First-principles data

Calculations on zinc-blende gallium bismuthide in F4̄3m (-1.6% uniaxial strain along [001]) with DFT (r2SCAN) yield an E_strain of 1.054 meV per atom and a uniaxial stress (+ tensile, − compressive) of -0.664 GPa.
Calculations on NaLi2CuHfSe4 in P-42m with DFT (PBE) (remark: doubtful) yield a directionally averaged hole effective mass (harmonic mean) of 1.837 m0.
With DFT (PBE), we obtain for LaAgSTe in P2₁/c (-0.8% biaxial strain in the (010) plane) a first-shell La bond distance (max.) of 3.026 angstrom and a (010) out-of-plane strain of 0.692 %.
With DFT (PBEsol), we obtain for GaAlN2 in R-3m (remark: without LO-TO splitting) an ω_max(Γ) of 684 cm⁻¹.
With DFT (LDA), we obtain for Sr₂HfZrO₆ in I4/m (remark: doubtful) a directionally averaged hole effective mass (harmonic mean) of 2.224 m0.
Calculations on GeSn2 in I-4m2 with DFT (PBE) yield a formation energy per atom of 0.04 eV atom⁻¹.
Experiment gives KTaO3 (Pm-3m) an electron mass of 0.8 m_e (perovskite, density-of-states, Seebeck coefficient). Calculations on cubic KTO with SCAN yield an effective mass of electrons of 0.41 m0.
Calculations on VNbCB in R3m with DFT (PBE) yield an avg. Fermi velocity vF of 3.613 10⁵ m/s.
Experiment gives CrVO4 (Cmcm) a volume of 11.38 Å³/atom (diffraction). With DFT (LDA), we obtain for orthorhombic CrVO4 in Cmcm a volume per atom of 11.0 Å³/atom.
Calculations on LiCdAuSn in F-43m with DFT (LDA) yield a volume per atom of 18.0 Å³/atom.
Calculations on SnSi5 in P3m1 with WC yield a volume per atom of 22.2 Å³/atom.
Calculations on Ta₃SbN₄O₄ in Cm with rSCAN yield a calculated band gap of 2.60 eV.